Computed values

Crystal & Symmetry & Case & Theory & Remark & Result & experiment \\
\hline
HgCd₂O₃ & C2/m, monoclinic & - & DFT-r2SCAN & - & density 8.89 g/cm³; energy above competing phases 6 meV/atom; cohesive energy 2.84 eV/atom & - \\
MgGa₂SnAs₄ & I4̄2m, tetragonal & - & G0W0 with spin-orbit coupling & - & calculated band gap 1.20 eV & - \\
AgAsO₃ & R3̄, rhombohedral & temperature: 300 & DFT-HSE06 & - & lattice thermal conductivity in its best direction at 300 K by the Boltzmann equation in HSE06 4.90 W/(m K); mean lattice thermal conductivity with one isotope of each element at 300 K by the Boltzmann equation in HSE06 3.60 W/(m K); share of the heat-carrying phonons' scattering that is by four-phonon collisions at 300 K by the Boltzmann equation in HSE06 9.3 %; free path beyond which half of the heat is carried at 300 K by the Boltzmann equation in HSE06 4.6 nm; lattice thermal conductivity along a at 300 K by the Boltzmann equation in HSE06 4.90 W/(m K); lattice thermal conductivity along b at 300 K by the Boltzmann equation in HSE06 4.90 W/(m K) & - \\
Ti₂TcNi & Fm3̄m, cubic & - & DFT-r2SCAN & - & largest atomic moment 0.41 μB; magnetisation 0.00 T; size of the spin polarisation at Fermi level 0.00 %; lead of parallel spins over the best other order -5 meV per magnetic atom & - \\
Tb₂MgGe₂ & P4/mbm, tetragonal & - & DFT-r2SCAN & - & volume 22.4 Å³ per atom & - \\
YInO3 & Ibca & - & DFT-HSE06 & - & calculated band gap 3.62 eV & YInO3 (P63cm): band gap 3.8 eV (powder, diffuse reflectance edge) \\
SrMg₃SnN₄ & Cm, monoclinic & - & a fit to the RPA's screening (on r²SCAN's bands) & - & inverse range of the screening 1.31 Å⁻¹ & - \\
Ba₂ZnUO₆ & Fm3̄m, cubic & - & r²SCAN+U & - & shear modulus 50 GPa; Young's modulus 133 GPa & - \\
Ba₃Sn₂ & P4/mbm, tetragonal & temperature: 300 & Boltzmann equation in r²SCAN & without scattering by electrons or spins; metallic, and in good metals electrons carry most of the heat; the lattice part leaves out scattering by electrons, so may be too high & mean lattice thermal conductivity at 300 K by the Boltzmann equation in r2SCAN 0.90 W/(m K); lattice thermal conductivity in r2SCAN at 300 K in the worst direction 0.90 W/(m K); ratio of the best direction's lattice thermal conductivity to the worst's at 300 K by the Boltzmann equation in r2SCAN 1.00 & - \\
Dy₆Ni₂Ga & Immm, orthorhombic & - & DFT-r2SCAN & - & ratio of the second-greatest to the greatest of the three principal plasma energies 0.89; share of sunlight that a flat surface absorbs 42 %; transmittance of daylight through a film 10 nm thick 26 %; plasmonic quality −ε1/ε2 at 250 nm 0.514; reflectance at 250 nm 47 %; contrast of the reflectance between polarisations at 250 nm 2 points & - \\
Tl₂GeS₃ & P1̄, triclinic & - & r²SCAN's bands fitted to HSE06's (with spin-orbit coupling) & - & band gap of the bands used, in HSE06 with spin-orbit coupling 2.53 eV & - \\
Au₄In₃Pb₃ & P3m1, trigonal & (101̄1) surface & DFT-r2SCAN & - & surface energy 0.60 J/m² & - \\